NaLaOSe (R3m, #160), (11-20)-oriented surface, 8.0 Å film by SevenNet-0+D3(BJ) (machine-learned potential) => surface energy 0.69 J m-2
Cs2Se3 (Cmc21, #36), (100)-oriented surface, 4.1 Å film by DFT (PBEsol) => electron affinity χ 3.02 eV
HfSn2S5Se (P3m1), P substituting for Se, 1 in 4 by PET-OMat-S+D3(BJ) (machine-learned potential) => substitution energy 1.67 eV
SnSi4Ge5 (Cm), neutral Li interstitial, 30-atom cell by r2SCAN meta-GGA => theoretical largest spacing between adjacent energy levels near the Fermi level 0.581 eV, theoretical energy gap between occupied and unoccupied states 0.000 eV
Te2Se (C2) by r2SCAN+D3(BJ) => alloy formation energy referenced to the P3121 phases of selenium and tellurium -18.63 meV/atom
HgSe (mercury selenide), (110) film, about 9 Å thick, with S for the outermost Se by HSE06 hybrid DFT => theoretical minimum vertical band gap 1.311 eV
Ba2SrPbTi4O12 (Cm, #8) by DFT (PBEsol) => V/N 12.4 Å³ per atom
BiBa3N (P63/mmc) by r2SCAN+D3(BJ) => V/N 33.5 Å³ per atom
pyrite-type nickel disulfide, substitutional Cl on the S site, 1 in 16 by DFT (PBEsol) => substitution energy 0.53 eV
MnP-type NiSi (Pnma), (001) surface, 13.7 Å film by vdW-DF-C09 (remark: doubtful: it includes the strain energy of another functional's geometry) => surface energy 2.51 J m-2
L21 FeCo2Ge, neutral Fe antisite on the Co site, 32-atom cell, from the pure elements by PET-OMat-S (machine-learned potential) => E_form -0.15 eV
rock-salt GaN (Fm-3m), (001) surface, 10.7 Å film by DFT (PBE) => electron work function 4.70 eV [measured: GaN (P63mc): work function 4.1 eV]
ZrSiC2 (P63mc, #186), (11-20)-oriented surface, 6.6 Å film by DFT (PBEsol) => geometric slab thickness excluding atomic radii 5.209 angstrom
Zr2HfPbSi2O12 (C2, #5) by SevenNet-0 (machine-learned potential) => ΔHf -2.61 eV atom⁻¹
rutile-type zirconia, (100)-oriented surface, 9.7 Å film by r2SCAN meta-GGA => theoretical minimum vertical band gap 4.454 eV [measured: bulk ZrO2 (monoclinic, P21/c): smallest direct gap 5.3 eV (electron energy loss spectroscopy)]
RuO2 (ruthenium dioxide) (P42/mnm, #136), substitutional Cl on the O site, 12.5% Cl by DFT (PBEsol) (remark: doubtful: the average over energy may be far from the value at the Fermi level itself, and can even change the other way) => mean density of states in a window of roughly ±0.4 eV centred on EF 0.616 states/eV per atom
ordered Cd0.25Mg0.25Zn0.5O (Pm, #6) by r2SCAN meta-GGA => ΔHf -1.83 eV atom⁻¹
SnSi4C5 (I-4m2), B substituting for C (site 3 of 3), 10% B by DFT (PBE) (remark: doubtful) => M_tot per cell 0.490 μB, maximum local spin moment 0.098 μB
In2Al3GaSe4S2, sheet by DFT (PBE) => electron affinity χ 4.09 eV
YBiSSe2 (R3m), sheet, 3 layers by PBE+D3(BJ) => cleaving energy 0.48 J m-2
Co (cobalt) (Fm-3m, #225), (001)-oriented surface, 8.7 Å film by EAM (force field) => surface energy 2.42 J m-2 [measured: Co (Fm-3m): mean surface energy 2.282 J/m² (high temperature, near melting point)]
Ru (ruthenium), (0001) film, about 13 Å thick, with Fe for the outermost Ru by DFT-LDA => electron work function 4.89 eV
Cd5HgSe3Te3 (Cm, #8) by Stillinger-Weber (force field) => Hill shear modulus 22.61 GPa, E_VRH 58.48 GPa, isotropic Poisson ratio (VRH) 0.293, aggregate compressional wave velocity VP 3.528 km s⁻¹, transverse elastic wave velocity in the polycrystal 1.907 km s⁻¹, Debye temperature derived from elastic moduli 202.2 K
CsMnCl3 (cesium manganese chloride) (R3m, #160), neutral Cl vacancy (site 1 of 3), 30-atom cell, from the pure elements by PET-OMat-S (machine-learned potential) => E_form 3.25 eV
α-Sr2VO4 (I4/mmm), (001) surface, 18.8 Å film by AM05 => mean density of states in a window of roughly ±0.2 eV centred on EF 0.344 states/eV per atom, spin polarization near EF 81.48 %, maximum local spin moment 0.707 μB
Y4Sb2S3 (P-6m2, #187) by r2SCAN meta-GGA (remark: doubtful: differences from other cells or methods may come from unequal k-meshes, smearings or other settings) => bulk modulus B0 65 GPa
LiO4I (I41/a) by PBE0@PBE => theoretical bandgap 4.38 eV
Cd3SSeTe (P3m1), Sb substituting for Te, under -1.5% of biaxial strain in the (0001) plane (on the ordered crystal's own axes), 1 in 4 by DFT (PBEsol) => lattice parameter a 4.270 angstrom, unit-cell parameter c 10.86 angstrom, ⟨dNN⟩ (dopant site, 4-fold coordination) 2.738 angstrom, volume change per atom 0.469 %
β-silicon nitride (P63/m, #176), substitutional Ga on the Si site, 1 in 12 by DFT-LDA (remark: doubtful: the moment doesn't fit the electron count, so bands are partly filled on this k-mesh) => M_tot per cell 0.680 μB, maximum local spin moment 0.130 μB
ZrSnTe (P4/nmm, #129), neutral Sn vacancy, 24-atom cell, from the pure elements by revPBE (remark: doubtful: it includes the strain energy of another functional's geometry) => E_form 0.08 eV
3R-molybdenum disulfide, sheet, 1 layer by r2SCAN meta-GGA (remark: doubtful: it includes the strain energy of another functional's geometry) => ΔHf -0.99 eV atom⁻¹
SiO2 (silica), (110) film, about 12 Å thick by DFT-LDA => lattice parameter a 4.961 angstrom, b 12.31 angstrom, average distance from each atom to its closest neighbor 1.590 angstrom, thickness t measured between outermost atomic centres 11.04 angstrom